First-principles data

SevenNet-l3i5 (machine-learned potential) gives rhombohedral ordered Ga0.4In0.2Al0.4N (space group R3m) ((0001) in-plane biaxial strain of +2%) an atomic volume of 10.2 Å3/atom.
r2SCAN predicts that rhombohedral HfTa4W2C7 (space group R3m) has an atomic volume of 11.1 Å3/atom.
PBE gives rhombohedral Li4MnCo3O8 (space group R-3m) an atomic volume of 8.3 Å3/atom.
PBE+D3(BJ) predicts that monoclinic NbPtS4 (space group C2/m) (P = 0.5 GPa) has an atomic volume of 18.6 Å3/atom.
r2SCAN predicts that TiMoN2 (space group P-3m1) has an atomic volume of 9.8 Å3/atom.
Stillinger-Weber (force field) predicts that cadmium telluride (CdTe) (ε_[001] = -0.8%, uniaxial) has an atomic volume of 34.3 Å3/atom. Experimentally, unstrained CdTe (F-43m) has a volume of 34.01 Å³/atom (diffraction).
PET-OMAD-S (machine-learned potential) gives rhombohedral ordered Sn0.5Ge0.25Si0.25 (space group R3m) (ε_[0001] = -3%, uniaxial) an atomic volume of 27.3 Å3/atom.
r2SCAN gives 3R-copper indium oxide ((0001) in-plane biaxial strain of +0.75%) an atomic volume of 13.8 Å3/atom. As measured, unstrained CuInO2 (R-3m) has a volume of 13.60 Å³/atom (diffraction).
PBE+U gives tetragonal ordered Cs0.5Rb1.5CrF6 (space group P-4m2) an atomic volume of 19.3 Å3/atom.
PBE predicts that orthorhombic TiZr2NbSi4 (space group Pmmm) has an atomic volume of 16.7 Å3/atom.
MACE-MPA-0 (machine-learned potential) predicts that W4Ag (space group Fmmm) (+1.2% biaxial strain in the (001) plane) has an atomic volume of 16.5 Å3/atom.
PBE gives zinc-blende SiGe (space group F-43m) (-0.75% biaxial strain in the (001) plane) an atomic volume of 21.8 Å3/atom.
PET-MAD-S 1.6 (machine-learned potential) gives rhombohedral Li2Co3TaO8 (space group R-3m) (ε_[0001] = +1%, uniaxial) an atomic volume of 9.7 Å3/atom.
AM05 gives cubic Li2ZnGe (space group F-43m) an atomic volume of 14.1 Å3/atom. In experiments on it, the volume is 14.28 Å³/atom (diffraction).
PBE+D3(BJ) gives monoclinic ordered Hf0.5Zr0.5S2 (space group P2/m) an atomic volume of 21.7 Å3/atom.
revPBE predicts that tetragonal ordered In0.2Ga0.8Sb (space group I-4m2) has an atomic volume of 32.1 Å3/atom.
LAK predicts that Ti (space group Fm-3m) has an atomic volume of 18.3 Å3/atom. Experimentally, Ti (P63/mmc) has a volume of 17.64 Å³/atom (diffraction).
r2SCAN predicts that Mg2Cd2CaZnO6 (space group Cm) has an atomic volume of 14.1 Å3/atom.
PBEsol gives Cs2TiF6 (space group P-3m1) an atomic volume of 18.2 Å3/atom. As measured, it has a volume of 18.59 Å³/atom (295 K, diffraction).
PET-OMAD-S (machine-learned potential) predicts that trigonal SnCdSe2 (space group P3m1) has an atomic volume of 32.0 Å3/atom.
MACE-MPA-0+D3(BJ) (machine-learned potential) gives tetragonal ordered Hf0.5Zr0.5O2 (space group P-4m2) (ε_[001] = -2%, uniaxial) an atomic volume of 11.1 Å3/atom.
PBEsol gives rhombohedral AgCuNiSn (space group R3m) (P = 20 GPa) an atomic volume of 13.3 Å3/atom.
PBE predicts that cubic ScPb2TaO6 (space group Fm-3m) has an atomic volume of 13.8 Å3/atom.
vdW-DF-C09 predicts that rhombohedral GeSb2Se4 (space group R-3m) has an atomic volume of 24.6 Å3/atom.
PBE gives rhombohedral Co3NiGeSi3 (space group R3) an atomic volume of 11.4 Å3/atom.
PBE predicts that tetragonal Ni3BSi (space group I4/mcm) has an atomic volume of 10.7 Å3/atom.
PET-MAD-S 1.6 (machine-learned potential) predicts that tetragonal TiWO4 (space group I-4m2) has an atomic volume of 11.1 Å3/atom.
MACE-MPA-0 (machine-learned potential) predicts that trigonal barium hafnium sulfide (BaHfS3) (space group P3m1) has an atomic volume of 25.6 Å3/atom.
PBE gives trigonal GaAl2Sb3 (space group P3m1) an atomic volume of 30.2 Å3/atom.
PBEsol predicts that monoclinic W2MoGeSi5 (space group Cm) has an atomic volume of 13.6 Å3/atom.
MACE-MPA-0 (machine-learned potential) gives CoMg (space group P-6m2) an atomic volume of 14.4 Å3/atom. As measured, CoMg (Fd-3m) has a volume of 15.57 Å³/atom (diffraction).
PBE+D3(BJ) predicts that beta-InSe (space group P63/mmc) has an atomic volume of 29.5 Å3/atom.